ordered ThCd$_{0.5}$Zn$_{0.5}$AsN [No. 129]
functional: r2SCAN+rVV10
magnetic moment: 0.00 μB/atom

MgNiO2 [P4/m]
functional: HSE
atomic volume: 9.2 Å3/atom

Zn$_{23}$SnTe$_{24}$ [No. 115]
functional: r2SCAN+rVV10
magnetic moment: 0.00 μB/atom

ordered BeGe$_{0.5}$Si$_{0.5}$N$_{2}$ [No. 31]
functional: r²SCAN
DOS effective mass of electrons m$_{de}$: 0.41 m0
hole density-of-states effective mass: 2.22 m0
smallest splitting between the lowest and next conduction bands near the conduction band minimum: 0.95 eV
effective electron mass m$_{n}$* in the direction of lowest mass: 0.28 m0
heaviest principal electron mass: 0.60 m0
energy of the lowest opposite-spin conduction state above the conduction band minimum: 0.00 eV

Zn2SbN3 [Imm2]
functional: r2SCAN+rVV10
mass density: 6.36 g cm⁻³
cohesive energy per atom: 3.42 eV/atom

BeGeN$_{2}$ [No. 4], germanium-site gallium
functional: r2SCAN, against HSE06's band edges
E$_{A}$ − E$_{V}$ for Ga: 0.44 eV
trap depth of the deepest defect level, relative to the nearest band edge: 0.44 eV

WSi [No. 129]
functional: r²SCAN
mass density: 12.58 g cm⁻³
energy relative to the most stable decomposition products: 6 meV atom⁻¹
cohesive energy per atom: 6.55 eV/atom
DOS at the Fermi level: 0.19 per eV per atom

Zr2Co5GeB2 [P4/mbm], (110) surface
functional: r²SCAN
surface energy: 2.14 J m⁻²

NiTi11O24 [C2/m]
functional: r²SCAN
formation energy per atom: -3.09 eV/atom

Mg16SnTe18 [P3]
functional: HSE
computed band gap E$_{g}$: 1.80 eV

ordered MgTe$_{0.8}$S$_{0.2}$(101) surface [No. 119]
functional: r2SCAN+rVV10
surface energy: 0.56 J m⁻²

NaGeSi$_{2}$BO$_{8}$ [No. 2]
functional: HSE
computed E$_{g}$ (direct): 6.49 eV

ordered PtSn$_{0.5}$Si$_{0.5}$(10$\bar{2}$) surface [No. 11]
functional: GGA-PBEsol
E$_{vac}$ − E$_{F}$: 4.75 eV

half-Heusler HfRhAs(110) surface [No. 216]
functional: r²SCAN
surface energy: 1.85 J m⁻²

CsSc$_{4}$B$_{6}$O$_{2}$ [No. 166]
functional: r2SCAN+rVV10
computed band gap E$_{g}$: 0.00 eV

KBaPdTaO$_{6}$ [No. 216]
functional: r2SCAN+rVV10
bulk modulus B: 182 GPa

K2ZrO3 [Pnma]
functional: r²SCAN
energy gain upon hole self-trapping: 0.71 eV
depth of the in-gap state of the self-trapped hole: 2.18 eV
O-site self-trapped hole (STH) level above the valence band edge: 2.18 eV

Co$_{2}$GaSb(100) surface [No. 12]
functional: r²SCAN
r2SCAN molecular adsorption energy of CH$_{4}$: -0.29 eV

MoTeO$_{6}$ [No. 148], potassium at an interstitial site
functional: r2SCAN, against HSE06's band edges
donor level below the CBM: 0.02 eV
acceptor ionisation energy (E$_{A}$ − E$_{V}$): 2.86 eV
trap depth of the deepest defect level, relative to the nearest band edge: 0.02 eV

Ba2Sr6LaAsS8 [P42/mnm], neutral S vacancy
functional: r2SCAN+rVV10
net magnetic moment of the vacancy supercell relative to the pristine supercell: 0.96 μ_B

Mg$_{2}$Ti$_{3}$Pd$_{17}$Au$_{6}$ [No. 2]
functional: r²SCAN
bulk modulus B: 168 GPa

Ta$_{6}$Ga$_{2}$Ge$_{9}$As [No. 5]
functional: r²SCAN
bulk modulus B: 163 GPa

LaSc4As5 [I4/m]
functional: r²SCAN
magnetic moment: 0.00 μB/atom

ZnTa$_{2}$O$_{6}$ [No. 150]
functional: r2SCANh
atomic volume: 11.4 Å3/atom
experimental value: ZnTa2O6 (Pbcn): volume = 11.32 Å³/atom (diffraction)

Li$_{2}$PdAl [No. 131]
functional: r²SCAN
atomic volume: 14.0 Å3/atom
experimental value: Li2PdAl (F-43m): volume = 13.72 Å³/atom (diffraction)

spinel CuIr$_{2}$S$_{4}$(111) surface
functional: r2SCAN+rVV10
surface energy: 1.28 J m⁻²

ordered BaSr$_{1.5}$Ca$_{0.5}$B$_{2}$O$_{6}$ [No. 10]
functional: HSE
computed E$_{g}$ (direct): 5.35 eV
mass density: 4.49 g cm⁻³
energy relative to the most stable decomposition products: 29 meV atom⁻¹

CaY$_{4}$W$_{2}$O$_{12}$ [No. 12]
functional: r²SCAN
bulk modulus B: 146 GPa

ordered Ga$_{0.5}$Al$_{0.5}$GeTe$_{0.25}$Se$_{0.75}$ [No. 160]
functional: r²SCAN
computed E$_{g}$ (direct): 0.86 eV
computed E$_{g}$^SOC: 0.77 eV

Rb$_{3}$AlO$_{3}$ [No. 12]
functional: G0W0 from r2SCAN (with r2SCAN's spin-orbit coupling added)
computed spin-orbit-corrected G0W0 minimum direct gap: 5.43 eV
computed ΔE$_{g}$ (direct minus fundamental, SOC-corrected G0W0): 0.00 eV

Zr$_{2}$N$_{2}$Te [No. 164]
functional: r2SCAN+rVV10
mass density: 6.75 g cm⁻³
energy relative to the most stable decomposition products: 6 meV atom⁻¹
cohesive energy per atom: 6.51 eV/atom
DOS at the Fermi level: 0.11 per eV per atom

Sr$_{3}$SnSeS$_{3}$(10$\bar{1}$1) surface [No. 160]
functional: r²SCAN
remark: may be polar
surface energy: 0.40 J m⁻²